{"formula": "Sc2Te3", "sg": "Fddd", "xc": "LAK", "remark": "doubtful: it includes the strain energy of another functional's geometry", "formation enthalpy [eV per atom]": -1.27}
{"formula": "Hg3BeTe4", "sg": "Amm2, no. 38", "xc": "r²SCAN50", "calculated bandgap [eV]": 2.86}
{"formula": "CaNaP(110) slab", "sg": "F-43m, no. 216", "case": "19.0 Å film", "xc": "DFT (r2SCAN)", "E_surf [J/m^2]": 0.67}
{"formula": "ZrYAs", "sg": "I4/mmm, no. 139", "case": "neutral Y interstitial, 30-atom cell", "xc": "hybrid DFT (HSE06)", "N(E) within ~0.4 eV of E_F [states/eV per atom]": 0.578}
{"formula": "MnIrSi2", "sg": "C2/m", "xc": "optB88-vdW", "N(E) within ~0.4 eV of E_F [states/eV per atom]": 0.306}
{"formula": "Ta3Hf2Ge4", "sg": "P21/c, no. 14", "case": "neutral Ge antisite on the Ta site (14-fold site), 36-atom cell", "xc": "DFT (r2SCAN)", "N(E) within ~0.4 eV of E_F [states/eV per atom]": 0.348}
{"formula": "GaRh2V(100) slab", "sg": "I4/mmm, no. 139", "case": "3.9 Å film", "xc": "hybrid DFT (HSE06)", "calculated bandgap [eV]": 0.00}
{"formula": "Cs2Rb2RhO4", "sg": "Cm", "xc": "SCAN", "remark": "doubtful: it includes the strain energy of another functional's geometry", "excess enthalpy over a mechanical mixture of C2/m Cs4RhO4 and C2/m Rb4RhO4 [meV/atom]": 8.475}
{"formula": "ZnIr5Ta4(101) slab", "sg": "P4/mmm, no. 123", "case": "11.4 Å film", "xc": "PET-OMat-S (machine-learned potential)", "E_surf [J/m^2]": 2.48}
{"formula": "Au3LaGe", "sg": "Cm, no. 8", "xc": "PET-OMat-S (machine-learned potential)", "formation enthalpy [eV per atom]": -0.60}
{"formula": "wolframite-type indium orthovanadate", "xc": "DD-RSH-CAM", "calculated largest energy gap near the Fermi level [eV]": 4.091, "calculated HOMO-LUMO gap [eV]": 4.091}
{"formula": "VH4O2Cl2", "sg": "C2/m, no. 12", "case": "S atom occupying a Cl lattice site, 1 in 10", "xc": "DFT (r2SCAN)", "remark": "not the ground state", "substitution energy E_sub [eV]": 1.12}
{"formula": "TaTi2O6", "sg": "P-31m", "case": "(11-20) surface, 9.9 Å film", "xc": "DFT (r2SCAN)", "remark": "doubtful: the gap is so narrow that the bands may be crossed or inverted", "calculated bandgap [eV]": 0.09}
{"formula": "Cd6S5Se", "sg": "R3, no. 146", "case": "Zn atom occupying a Cd lattice site (site 1 of 4), 1 in 12", "xc": "OFR2", "remark": "doubtful: it includes the strain energy of another functional's geometry", "substitution energy E_sub [eV]": -0.24}
{"formula": "Sn2GaInCu12", "sg": "P-6m2, no. 187", "xc": "hybrid DFT (HSE06)", "N(E) within ~0.4 eV of E_F [states/eV per atom]": 0.214}
{"formula": "4H-plumbous iodide", "case": "two-dimensional (2D) nanosheet, 3 layers", "xc": "HSE06@PBE", "calculated bandgap [eV]": 3.01, "observed": "PbI2 (P63mc): optical gap = 2.58 eV (nanostructure, 3 layers, 3 nm, 4 K, exciton photoluminescence peak wavelength)"}
{"formula": "Zn3PtSc3Si2(10-10) slab", "sg": "P-62m, no. 189", "case": "16.9 Å film", "xc": "HSE12s", "remark": "doubtful: it includes the strain energy of another functional's geometry", "E_surf [J/m^2]": 1.65}
{"formula": "Ca4O3F2(001) slab", "sg": "C2/m, no. 12", "case": "14.3 Å film", "xc": "DFT (r2SCAN)", "EA [eV]": 0.83}
{"formula": "Pt2CoCr", "sg": "P4/mmm, no. 123", "case": "Cu atom occupying a Co lattice site, 1 in 8", "xc": "DFT (r2SCAN)", "lattice parameter a [Å]": 3.884, "cell parameter along the c axis [Å]": 3.700, "average bond length at the dopant site (12 nearest neighbors) [Å]": 2.706, "per-atom volume change ΔV/V_0 [%]": 0.472}
{"formula": "MoWS3Se", "case": "Br atom occupying a Se lattice site in a sheet, 1 in 6", "xc": "DFT (r2SCAN)", "lattice parameter a [Å]": 3.225, "cell parameter along the b axis [Å]": 5.585, "distance between the outermost atomic planes [Å]": 3.370, "average bond length at the dopant site (3 nearest neighbors) [Å]": 2.630, "areal strain based on area per atom [%]": 0.650}
{"formula": "NiCo2Ru", "sg": "P4/mmm, no. 123", "case": "neutral interstitial O, 32-atom cell", "xc": "BEEF-vdW", "N(E) within ~0.4 eV of E_F [states/eV per atom]": 1.242, "spin polarisation near the Fermi level [%]": -15.07, "net μ_spin per cell [μB]": 39.5, "maximum atom-resolved spin moment [μB]": 1.656}
{"formula": "CdPb4STe4(11-20) slab", "sg": "R-3m, no. 166", "case": "8.8 Å film", "xc": "vdW-DF2", "calculated bandgap [eV]": 1.02}
{"formula": "Zr2O", "sg": "P-31m, no. 162", "case": "neutral Zr-site vacancy, 27-atom cell, Zr-rich", "xc": "hybrid DFT (HSE06)", "remark": "doubtful: it includes the strain energy of another functional's geometry", "energy of formation [eV]": 3.50}
{"formula": "ordered Sn0.4Ge0.3Si0.3", "sg": "Cm, no. 8", "case": "neutral Si-site vacancy (site 1 of 3), 30-atom cell, from the pure elements", "xc": "rSCAN", "remark": "doubtful: it includes the strain energy of another functional's geometry", "energy of formation [eV]": 2.42}